Computed values

When In2GaSb3 (Cmc2_1) is calculated with r²SCAN, the cell volume per atom is 33.0 Å³ per atom.

We ran HISS on MgZr2Rh (P4mm) (at 6 GPa) and found that its cell volume per atom is 18.5 Å³ per atom.

We ran MACE-MPA-0 (machine-learned potential) on Sc3P2Se (Immm) and found that its cell volume per atom is 19.2 Å³ per atom.

When RaS2 (C2/c) is calculated with r²SCAN, the cell volume per atom is 32.2 Å³ per atom.

When FeSi-type cobalt monosilicide (-1.2% uniaxial strain along [110]) is calculated with GFN1-xTB (tight binding), the cell volume per atom is 11.4 Å³ per atom.

When zinc blende beryllium sulfide (F-43m) (at 4.5 GPa) is calculated with MACE-MPA-0 (machine-learned potential), the cell volume per atom is 13.9 Å³ per atom.

We ran GGA-PBEsol on BaSr5Si2O10 (Fmm2) (-2.4% biaxial strain in the (001) plane) and found that its cell volume per atom is 14.1 Å³ per atom.

We ran r²SCAN on La2Sc (Cmcm) and found that its cell volume per atom is 33.2 Å³ per atom.

When Pb3GeO (Imma) is calculated with MACE-MPA-0 (machine-learned potential), the cell volume per atom is 24.7 Å³ per atom.

We ran r²SCAN on HfGa5 (Cmmm) and found that its cell volume per atom is 17.1 Å³ per atom.

When CaZnCu (P4/nmm) is calculated with r²SCAN, the cell volume per atom is 20.4 Å³ per atom.

We ran r²SCAN on BaMg2S3 (Immm) and found that its cell volume per atom is 23.1 Å³ per atom.

When CaC2N2Se2 (C2/c) is calculated with optPBE-vdW, the cell volume per atom is 19.3 Å³ per atom.

We ran GGA-PBEsol on scheelite-type YVO4 (I41/a) and found that its cell volume per atom is 11.6 Å³ per atom. Experiment gives YVO4 (I41/amd) a volume of 13.28 Å³/atom (diffraction).

We ran r²SCAN on CuMg2AlS4 (I-4) and found that its cell volume per atom is 20.4 Å³ per atom.

When CsTlHfF6 (P312) is calculated with DFT-LDA, the cell volume per atom is 21.0 Å³ per atom.

We ran DFT-LDA on SbAlO3 (R3m) and found that its cell volume per atom is 10.9 Å³ per atom.

When YZnAsO (P4/nmm) is calculated with MACE-MPA-0 (machine-learned potential), the cell volume per atom is 17.4 Å³ per atom.

We ran GGA-PBEsol on Sr2CaGeO (P4/mmm) and found that its cell volume per atom is 23.5 Å³ per atom.

When Na2SnGeCl6 (R3) is calculated with r²SCAN, the cell volume per atom is 30.2 Å³ per atom.

We ran GGA-PBEsol on MgCd3HgS5 (R3m) and found that its cell volume per atom is 24.4 Å³ per atom.

We ran rSCAN on Ag3Al5 (P-6m2) and found that its cell volume per atom is 16.4 Å³ per atom.

We ran SevenNet-0 (machine-learned potential) on CoRuAu2 (I-4m2) (remark: doubtful: it relaxed to a cell whose proportions differ from the given one's by over 8%) and found that its cell volume per atom is 15.4 Å³ per atom.

When Ga4Se3S5 (P1) (+2.4% biaxial strain in the (001) plane) is calculated with GGA-PBEsol, the cell volume per atom is 22.9 Å³ per atom.